GeSi3 [C2/m] by LDA => volume per atom 20 A^3/atom
NbP2Ta [P-6m2], vanadium dopant on a tantalum site, 1 out of 9 by PBE => DOS within ~0.4 eV of E_F 0.264 states/eV per atom
Pb5S3Se2 [R-3m], (11-20) surface, film 4.2 angstroms in thickness by LDA => electron affinity (EA) 3.5 eV
2H-tantalum disulphide [P6_3/mmc] by LDA (remark: doubtful: it includes the strain energy of another functional's geometry) => enthalpy of formation -1.2 eV per atom; vs expt.: formation enthalpy = -354 kJ/mol (powder, Kubaschewski's thermochemical tables)